With PBEsol, we obtain for TaTiC2 in P-6m2 a mean atomic volume of 12.4 Å³/atom. With PET-MAD-S 1.6 (machine-learned potential), we obtain for Ba in Im-3m (+1.2% uniaxial strain along [111]) a mean atomic volume of 63.7 Å³/atom. In experiments on unstrained Ba (Im-3m), the volume is 62.50 Å³/atom (5 K, diffraction). With LAK, we obtain for Si2CSn in Fmm2 (uniaxially strained by +2% along [001]) a mean atomic volume of 19.3 Å³/atom. With PBE, we obtain for carbon in Fd-3m a mean atomic volume of 5.7 Å³/atom. Experiment gives C (Fd-3m) a volume of 5.67 Å³/atom (293 K, diffraction). With PBEsol, we obtain for TaNb2N3 in P-6m2 a mean atomic volume of 10.6 Å³/atom. Calculations on α-Sn in Fd-3m with PBE yield a mean atomic volume of 37.3 Å³/atom. Experiment gives it a volume of 34.19 Å³/atom (diffraction). Calculations on hafnium silicon telluride in P4/nmm with PBEsol yield a mean atomic volume of 21.0 Å³/atom. In the lab, it shows a volume of 21.84 Å³/atom (diffraction). With PBEsol, we obtain for AuCd-type MoIr a mean atomic volume of 14.5 Å³/atom. Measurements on MoIr (Pmma) find a volume of 14.64 Å³/atom (diffraction). Calculations on AlB2-type hafnium diboride (external pressure of 2.5 GPa) with PBE yield a mean atomic volume of 9.8 Å³/atom. Experimentally, HfB2 (P6/mmm) at ambient pressure has a volume of 9.90 Å³/atom (diffraction). Calculations on antifluorite dilithium selenide (uniaxially strained by +0.8% along [001]) with r2SCAN yield a mean atomic volume of 18.0 Å³/atom. Measurements on unstrained Li2Se (Fm-3m) find a volume of 18.05 Å³/atom (diffraction). With PBEsol+D3, we obtain for rock-salt calcium monosulfide (external pressure of 1 GPa) a mean atomic volume of 21.7 Å³/atom. Experiment gives CaS (Fm-3m) at ambient pressure a volume of 23.03 Å³/atom (diffraction). With PBEsol, we obtain for LiBGeO4 in I-4 ((001) in-plane biaxial strain of +0.8%) a mean atomic volume of 10.1 Å³/atom. Measurements on unstrained LiBGeO4 (I-4) find a volume of 9.99 Å³/atom (diffraction). With PBEsol, we obtain for rock-salt SrS in Fm-3m a mean atomic volume of 26.6 Å³/atom. As measured, it has a volume of 27.26 Å³/atom (diffraction). Calculations on Sr3LaBi2 in Immm with SevenNet-0 (machine-learned potential) yield a mean atomic volume of 39.2 Å³/atom. Calculations on D022 tantalum trialuminide with PBEsol yield a mean atomic volume of 15.6 Å³/atom. In experiments on it, the volume is 15.75 Å³/atom (293 K, diffraction). With PET-OMat-S (machine-learned potential), we obtain for Ga2Al2P3As in P3m1 a mean atomic volume of 21.5 Å³/atom.